Computed values

YVO4 [I41/amd], +1% biaxial strain in the (100) plane; HSE; c-axis length 6.333 angstrom; theoretical density 4.197 g/cm^3; mean nearest-neighbor separation 1.801 angstrom; smallest first-neighbour distance of vanadium 1.701 angstrom; longest center-to-vertex distance in the V coordination polyhedron 1.704 angstrom; strain along the (100) plane normal -0.551 % [experiment: unstrained YVO4 (wakefieldite, I41/amd): density 4.21 g/cm³ (synthetic); unstrained YVO4 (zircon, I41/amd): a = 7.12, c = 6.29 Å]
Cu7Ag [P-6m2], -1.5% biaxial strain in the (10-10) plane; r²SCAN; c-axis length 4.142 angstrom; theoretical density 9.463 g/cm^3; mean nearest-neighbor separation 2.518 angstrom; smallest first-neighbour distance of copper 2.474 angstrom; longest center-to-vertex distance in the Cu coordination polyhedron 2.739 angstrom; strain along the (10-10) plane normal 1.737 %
33R-CSi [R3m, No. 160], -2.4% (10-10) biaxial strain; r²SCAN; c-axis length 81.07 angstrom; theoretical density 3.359 g/cm^3; mean nearest-neighbor separation 1.853 angstrom; smallest first-neighbour distance of silicon 1.851 angstrom; longest center-to-vertex distance in the Si coordination polyhedron 1.877 angstrom; strain along the (10-10) plane normal 0.790 % [experiment: CSi (6H, P63mc): density 3.22 g/cm³ (ceramic, commercial pressure-densified, proprietary additives); unstrained CSi (33R, R3m): a = 3.08, c = 83.1 Å]
Al5Cu3NiRh [P4mm, No. 99], -1% (100) biaxial strain; r²SCAN; c-axis length 14.29 angstrom; theoretical density 6.385 g/cm^3; mean nearest-neighbor separation 2.534 angstrom; smallest first-neighbour distance of aluminum 2.479 angstrom; longest center-to-vertex distance in the Al coordination polyhedron 3.013 angstrom; strain along the (100) plane normal 1.379 %
Bi2Se3 [P31c, No. 159], +1% (10-10) biaxial strain; r²SCAN; c-axis length 7.545 angstrom; theoretical density 6.961 g/cm^3; mean nearest-neighbor separation 2.703 angstrom; smallest first-neighbour distance of selenium 2.675 angstrom; longest center-to-vertex distance in the Se coordination polyhedron 3.097 angstrom; strain along the (10-10) plane normal -0.664 % [experiment: unstrained Bi2Se3 (R-3m): density 7.51 g/cm³ (298 K)]
LiRhSe2 [P-3m1, No. 164], at a pressure of 4 GPa; GGA-PBEsol (remark: doubtful); c-axis length 5.475 angstrom
AlGa3SSe3 [P3m1, No. 156], +0.75% (0001) biaxial strain; HSE06+D3 (remark: doubtful: two programs disagree under rev-vdW-DF2); c-axis length 32.57 angstrom
AlLaO6ScY [R3, No. 146], -0.5% [11-20] uniaxial strain; r²SCAN; c-axis length 13.64 angstrom; theoretical density 5.305 g/cm^3; mean nearest-neighbor separation 2.020 angstrom; smallest first-neighbour distance of lanthanum 2.307 angstrom; longest center-to-vertex distance in the La coordination polyhedron 2.314 angstrom; average transverse strain 0.148 %
Pd2Ta3 [I4/mmm, No. 139], -1.5% (100) biaxial strain; r²SCAN; c-axis length 15.25 angstrom; theoretical density 15.11 g/cm^3; mean nearest-neighbor separation 2.745 angstrom; smallest first-neighbour distance of palladium 2.717 angstrom; longest center-to-vertex distance in the Pd coordination polyhedron 3.362 angstrom; strain along the (100) plane normal 2.237 %
Se4Zr5 [I4/m, No. 87], +1% [110] uniaxial strain; r²SCAN; c-axis length 3.654 angstrom; theoretical density 6.386 g/cm^3; mean nearest-neighbor separation 2.776 angstrom; smallest first-neighbour distance of selenium 2.758 angstrom; longest center-to-vertex distance in the Se coordination polyhedron 2.888 angstrom; average transverse strain -0.328 %
Sr8SnPbO12 [R-3], -1% uniaxial strain along [11-20]; r²SCAN; c-axis length 12.14 angstrom; theoretical density 5.832 g/cm^3; mean nearest-neighbor separation 2.289 angstrom; smallest first-neighbour distance of strontium 2.480 angstrom; longest center-to-vertex distance in the Sr coordination polyhedron 2.951 angstrom; average transverse strain 0.282 %
GaS [R-3m], +2% biaxial strain in the (10-10) plane; HSE06+D3; c-axis length 24.19 angstrom; theoretical density 3.714 g/cm^3; mean nearest-neighbor separation 2.324 angstrom; smallest first-neighbour distance of gallium 2.324 angstrom; longest center-to-vertex distance in the Ga coordination polyhedron 2.454 angstrom; strain along the (10-10) plane normal -0.938 % [experiment: unstrained GaS (3-layer polytype, R-3m): a = 3.605, c = 23.45 Å (powder X-ray diffraction); unstrained GaS (hexagonal (lamellar), P63/mmc): density 3.86 g/cm³]